formula & space group & theory & remark & mean atomic volume [Å³/atom] & experiment \\
\hline
Ba$_{3}$CaZn$_{2}$N$_{2}$Sb$_{2}$ & Pm & PBEsol & - & 26.3 & - \\
K$_{2}$PdSe$_{2}$ & Cmc2$_{1}$ & r2SCAN+SOC & - & 27.9 & - \\
CaMnFeGe$_{2}$ & I$\bar{4}$m2 & PBEsol & - & 16.2 & - \\
Zr6CuTe2 & P-62m & PBEsol & - & 20.8 & - \\
Rh$_{2}$Ge & Pnma & r2SCAN & - & 13.9 & volume 13.73 Å³/atom (diffraction) \\
Ni$_{5}$Co$_{3}$Cu$_{3}$ & Cm & PBEsol & - & 10.6 & - \\
Ta$_{2}$WSi$_{2}$ & P4/mbm & r2SCAN & - & 15.1 & - \\
SrH$_{2}$S$_{2}$ & P$\bar{3}$m1 & LDA & - & 19.7 & - \\
MgNi3F8 & R-3m & rev-vdW-DF2 & - & 11.6 & - \\
Y$_{2}$Sn$_{3}$Si & C222$_{1}$ & PBEsol & - & 25.4 & - \\
Sc4FeRh3 & I4/mmm & r2SCAN & - & 16.1 & - \\
NaCu$_{3}$Hg$_{2}$Ge$_{2}$S$_{8}$ & C2 & r2SCAN & - & 21.0 & - \\
Ca$_{2}$MgCoRh & C2/c & HISS & doubtful & 22.7 & - \\
SnGe$_{4}$S$_{2}$Se$_{3}$ & R3m & MACE-MPA-0 (machine-learned potential) & - & 23.5 & - \\
YNiAl$_{2}$ & Cmmm & PBEsol & - & 18.0 & - \\
Ir$_{4}$Co & I4/m & PBEsol & - & 13.4 & - \\
CaCu$_{4}$Sb$_{2}$ & P4$_{2}$/mnm & r2SCAN & - & 18.1 & - \\
Ba$_{3}$AsClBr$_{2}$ & P4/mmm & PET-MAD-S 1.6 (machine-learned potential) & - & 40.3 & - \\
Cs$_{2}$AlH$_{5}$ & P4/mmm & r2SCAN & - & 19.9 & - \\
La$_{4}$PdPSeS & P2/m & HISS & - & 27.5 & - \\
Y2NiZn & P4/mmm & PBEsol & - & 20.1 & - \\
CuAgGa$_{2}$Se$_{4}$ & I$\bar{4}$ & LDA+U & - & 22.2 & - \\
V2Co3Pt & Cmmm & MACE-MPA-0 (machine-learned potential) & - & 12.3 & - \\
KTaO$_{3}$ & Pm$\bar{3}$m & LDA & - & 12.3 & volume 12.69 Å³/atom (298 K, diffraction) \\
Pb$_{2}$SeTe & C2/m & HSE06 & - & 32.0 & - \\
MgSbTe$_{2}$Br & C2/m & PBEsol & - & 30.6 & - \\
Th$_{2}$Pd$_{2}$In & P4/mbm & PBEsol & - & 23.2 & - \\
ScPt6In & P4/mmm & PBEsol & - & 15.6 & - \\
Y$_{2}$Sc$_{2}$BiTe$_{3}$ & Cmmm & LDA & - & 26.3 & - \\
ScIn$_{3}$GaN$_{5}$ & Imm2 & r2SCAN & - & 14.5 & - \\
TaW & P$\bar{1}$ & PET-OMat-S (machine-learned potential) & - & 17.1 & - \\
MgHgSi$_{2}$P$_{4}$ & I$\bar{4}$ & LDA & - & 20.4 & - \\